{"compound": "CaIn2Te4", "space_group": "Cccm, no. 66", "method": "HSE", "calculated smallest direct gap [eV]": 1.897}
{"compound": "CdAlSiN3", "space_group": "P21", "system": "+3% biaxial strain in the (100) plane", "method": "LDA", "calculated smallest direct gap [eV]": 2.654}
{"compound": "Ba3OS2", "space_group": "P-3m1, no. 164", "method": "GGA-PBEsol", "calculated smallest direct gap [eV]": 2.017}
{"compound": "Sr3SeTe2", "space_group": "P-3m1", "method": "HSE", "calculated smallest direct gap [eV]": 3.245}
{"compound": "CdPbSSe", "space_group": "R3m, no. 160", "method": "HSE", "calculated smallest direct gap [eV]": 1.987}
{"compound": "Rb4SeTe", "space_group": "R-3m", "system": "-2.4% biaxial strain in the (11-20) plane", "method": "r²SCAN", "calculated smallest direct gap [eV]": 2.297}
{"compound": "RbCdCl3", "space_group": "P63/mmc", "system": "-0.75% biaxial strain in the (10-10) plane", "method": "GGA-PBEsol", "calculated smallest direct gap [eV]": 3.463}
{"compound": "SrCO3", "space_group": "Ama2, no. 40", "method": "LDA", "calculated smallest direct gap [eV]": 4.514}
{"compound": "RbTcF6", "space_group": "Fm-3m, no. 225", "system": "+3% biaxial strain in the (110) plane", "method": "HSE12s", "remark": "doubtful", "calculated smallest direct gap [eV]": 2.878}
{"compound": "ordered SrSe0.5Te0.5", "space_group": "R-3m, no. 166", "method": "HSE", "calculated smallest direct gap [eV]": 3.251}
{"compound": "KNa2POS3", "space_group": "Cm, no. 8", "system": "+4.5% biaxial strain in the (001) plane", "method": "vdW-DF3-opt1", "calculated smallest direct gap [eV]": 3.136}
{"compound": "Ba2Ca2As2O", "space_group": "I4/mmm", "method": "r2SCAN0", "calculated smallest direct gap [eV]": 2.013}
{"compound": "AuAsO2", "space_group": "P2_1/m, no. 11", "system": "+0.8% biaxial strain in the (001) plane", "method": "DD-RSH-CAM", "calculated smallest direct gap [eV]": 3.273}
{"compound": "TeO2", "space_group": "Fdd2, no. 43", "system": "+3% biaxial strain in the (001) plane", "method": "TASK", "calculated smallest direct gap [eV]": 4.793, "experiment": "unstrained TeO2 (alpha-TeO2 (paratellurite), P41212): smallest direct gap 3.79 eV (powder, diffuse reflectance spectroscopy)"}
{"compound": "Cs2AgAs", "space_group": "Cmcm, no. 63", "system": "+3% biaxial strain in the (001) plane", "method": "MGGAC", "calculated smallest direct gap [eV]": 1.553}
{"compound": "InGaAlAs3", "space_group": "Cm", "method": "B1WC", "calculated smallest direct gap [eV]": 1.340}
{"compound": "Cd4SiGeO8", "space_group": "F-43m", "system": "on the lattice of Zn4SiGeO8", "method": "r²SCAN", "calculated smallest direct gap [eV]": 2.795}
{"compound": "BaCaTe2", "space_group": "R3m", "system": "on the lattice of BaSrTe2", "method": "GLLB-SC", "calculated smallest direct gap [eV]": 3.966}
{"compound": "LaPtBiO6", "space_group": "P312, no. 149", "method": "OFR2", "calculated smallest direct gap [eV]": 1.775}
{"compound": "ZrSi3C4", "space_group": "P-4m2, no. 115", "method": "LDA", "calculated smallest direct gap [eV]": 0.721}
{"compound": "NaLaHfO4", "space_group": "P4/nmm, no. 129", "system": "on the lattice of NaLaTiO4", "method": "DD-r2SCANH", "calculated smallest direct gap [eV]": 5.957}
{"compound": "hexagonal La2O3", "space_group": "P-3m1, no. 164", "system": "+1% uniaxial strain along [1-100]", "method": "LDA (VWN)", "calculated smallest direct gap [eV]": 3.828, "experiment": "La2O3 (C-form, Ia-3): optical gap 5.6 eV (film, onset of strong absorption, UV absorption edge)"}
{"compound": "ordered Sn0.125Si0.875", "space_group": "I-42m, no. 121", "system": "at 1 GPa", "method": "GLLB-SC", "calculated smallest direct gap [eV]": 0.969}
{"compound": "LuHfSbO6", "space_group": "P312, no. 149", "method": "r²SCAN", "calculated smallest direct gap [eV]": 3.885}